Simulation summary

1. tetradymite (Bi2Te2S) (R-3m), Te on S's site, in the growth that favours it most: r2SCAN+rVV10 with HSE06 band edges energy of formation for net charge 0 with the electron chemical potential at the VBM 0.30 eV
2. IrIn2 (Fddd, No. 70), (011) facet, outermost layer In, subsurface Ir: r²SCAN direction-averaged surface stress (tensile positive) 1.5 N/m
3. BaGe3 (P6_3/mmc, No. 194), (10-11) facet, outermost layer 2 Ge, subsurface Ba: r²SCAN surface energy γ 0.40 J/m2
4. BaNi2(AsO4)2 (R-3, No. 148): r2SCAN+U atomic volume 12.9 Å3/atom [experiment: volume = 12.82 Å³/atom (diffraction)]
5. byströmite (magnesium antimonate), (110) facet, outermost layer 3 O, subsurface Mg2Sb4O6, from the bulk band edges: r²SCAN ionisation energy 8.36 eV
6. BaSr4Au2O8 (I4/mmm), La on Sr's site, in the growth that favours it most: r2SCAN with HSE06 band edges (remark: further charges may be stable) energy of formation for net charge +1 with the electron chemical potential at the VBM -1.11 eV, energy of formation for net charge -1 with the electron chemical potential at the VBM 4.50 eV
7. sinoite (disilicon dinitride oxide), defect pair of silicon-site aluminum and silicon-site aluminum (AlSi–AlSi): PBE0 pair binding energy for Al_Si^{×} + Al_Si^{•} → (Al_Si-Al_Si)^{•} (> 0 is attractive) 0.25 eV, pair binding energy for Al_Si^{×} + Al_Si^{×} → (Al_Si-Al_Si)^{×} (> 0 is attractive) 0.29 eV, pair binding energy for Al_Si′ + Al_Si^{×} → (Al_Si-Al_Si)′ (> 0 is attractive) 0.35 eV, pair binding energy for Al_Si′ + Al_Si′ → (Al_Si-Al_Si)′′ (> 0 is attractive) -0.89 eV
8. half-Heusler TaPtGa, gallium-site boron (BGa), defect formation energy minimized over growth conditions: r2SCAN with HSE06 band edges energy of formation for net charge 0 with the electron chemical potential at the VBM 3.03 eV
9. CaCrOTe2 (C2/m), (20-1) surface, ending in half a plane of Te over half a plane of Cr, half a plane of Te and Te: r²SCAN vertical relaxation of surface tellurium (negative towards the centre of the slab) -0.14 Å
10. SrAg2 (Imma), (001) surface, ending in 2 Ag over Sr: r²SCAN direction-averaged surface stress (tensile positive) 0.7 N/m
11. kyanite (Al2SiO5) (P-1), (001) surface, ending in 2 O over Al and O, from the bulk band edges: r²SCAN ionisation energy 8.12 eV
12. C54-titanium disilicide, dilute solid solution of antimony: r²SCAN (remark: it replaces Si) enthalpy of dissolution per solute atom at saturation 1.10 eV, solute relaxation volume 9.8 Å³ per solute atom